formula & space group & case & method & remark & calculated least direct gap [eV] & experiment \\
\hline
Mn3Ta2O8 & I41/a & on the r2SCAN+U structure & r2SCAN0 & - & 5.05 & - \\
zinc-blende CdSe & - & - & B3LYP & - & 1.54 & band gap 1.77 eV (cubic, 0 K value) \\
HgIn2Se4 & I-4 & - & HSE06 & - & 1.50 & band gap 1.45 eV \\
sulvanite Cu3VS4 & P-43m & - & vdW-DF-cx & - & 1.40 & - \\
Rb$_{3}$Sb$_{2}$Br$_{9}$ & P-3m1, no. 164 & cell and ions relaxed in r2SCAN+rVV10 & DD-r2SCANH with spin-orbit coupling & - & 2.91 & optical gap 2.48 eV (at an unstated temperature) \\
orthorhombic PdSe$_{2}$ & - & r2SCAN-optimized structure & QSGW & - & 1.65 & - \\
Sr$_{2}$ZnSn$_{2}$OS$_{6}$ & P-42$_{1}$m, no. 113 & r2SCAN-optimized structure & G0W0@r2SCAN & - & 3.82 & band gap 3.52 eV (tetragonal) \\
antifluorite K$_{2}$S & - & cell and ions relaxed in r2SCAN+rVV10 & G0W0@PBE & - & 4.29 & - \\
RbY(TeO3)2 & Pnma & - & r2SCAN+rVV10, corrected for spin-orbit coupling & - & 3.29 & - \\
antifluorite Mg2Ge & Fm-3m & - & r2SCAN0 & - & 2.68 & smallest direct gap 1.6 eV (fluorite, Γ15 to Γ1 transition, from optical spectra) \\
CaGeO3 perovskite & Pnma & - & HSE06 & - & 3.98 & - \\
orthorhombic I & - & cell and ions relaxed in r2SCAN+rVV10 & GLLB-SC & - & 1.93 & band gap 1.3 eV \\
3R-AgInO$_{2}$ & - & - & PBEsol & - & 1.01 & smallest direct gap 3.0 eV (3-layer polytype, powder, diffuse reflectance) \\
Pb$_{2}$O$_{3}$ & P2$_{1}$/c, no. 14 & - & optB86b-vdW & - & 1.15 & - \\
layered LiCoO2 & R-3m & - & HSE06 & - & 4.36 & - \\
NaInSe$_{2}$ & R-3m, no. 166 & r2SCAN-optimized structure & QSGW & - & 2.82 & - \\
Cs$_{5}$P$_{5}$Se$_{12}$ & P-4, no. 81 & - & HSE06 & - & 2.57 & optical gap 2.17 eV (approximate absorption edge) \\
diamond cubic Si & Fd-3m & - & HSEsol & - & 3.29 & smallest direct gap 3.4 eV (diamond, approximate) \\
zero-dimensional perovskite Cs$_{4}$PbBr$_{6}$ & R-3c, no. 167 & cell and ions relaxed in r2SCAN+rVV10 & PBE0 & - & 5.42 & optical gap 3.6 eV (powder, 295 K, diffuse reflectance) \\
Pb$_{2}$VO$_{2}$(SeO$_{3}$)$_{2}$Cl & P2$_{1}$, no. 4 & r2SCAN-optimized structure & HSE06 with spin-orbit coupling & - & 2.63 & - \\
spinel ZnFe$_{2}$O$_{4}$ & Fd-3m, no. 227 & - & revPBE & - & 0.50 & smallest direct gap 2.3 eV (spinel, optical) \\
chlorargyrite (AgCl) & - & r2SCAN-optimized structure & HISS & - & 5.30 & smallest direct gap 5.15 eV \\
Cs2Cd3Te4 & Ibam & - & r2SCANh & - & 2.66 & band gap 2.45 eV (single crystal, direct, undoped) \\
Na$_{2}$ZnSn$_{2}$S$_{6}$ & Fdd2, no. 43 & cell and ions relaxed in r2SCAN+rVV10 & HSE06 & - & 2.83 & band gap 2.71 eV (orthorhombic) \\
K$_{3}$NaSn$_{3}$Se$_{8}$ & P4/nbm, no. 125 & cell and ions relaxed in r2SCAN+rVV10 & B3LYP & - & 2.70 & - \\
alpha-TeO2 & P41212 & - & PBE0 & - & 4.94 & smallest direct gap 3.79 eV (alpha-TeO2 (paratellurite), powder, diffuse reflectance spectroscopy) \\
sillenite Bi$_{12}$TiO$_{20}$ & - & r2SCAN-optimized structure & QSGW & - & 5.06 & - \\
monoclinic CrCl$_{3}$ & - & - & r2SCAN+D3 & D3 may have made this false & 2.46 & optical gap 3.1 eV (monoclinic layered, optical transmission) \\
orthorhombic perovskite SrHfO$_{3}$ & Pnma, no. 62 & - & HSE06 & - & 5.86 & SrHfO3 (Pnma): band gap 6.1 eV (film, spectroscopic ellipsometry) \\
K2Sn2S5 & C2/c & on the r2SCAN+rVV10 structure & B3LYP & - & 2.89 & - \\
tetragonal TlS & I4/mcm, no. 140 & - & r2SCAN & - & 1.32 & TlS (TlS II, α-NaFeO2 type, R-3m): optical gap 1.0 eV (298 K, metastable high-pressure phase, measured at ambient pressure; approximate, ±0.1 eV, optical absorption) \\
alpha-SnSe & - & cell and ions relaxed in r2SCAN+rVV10 & G0W0@HSE06 & - & 1.62 & smallest direct gap 1.05 eV (orthorhombic layered Pmcn, 300 K, polarised white-light reflection/transmission) \\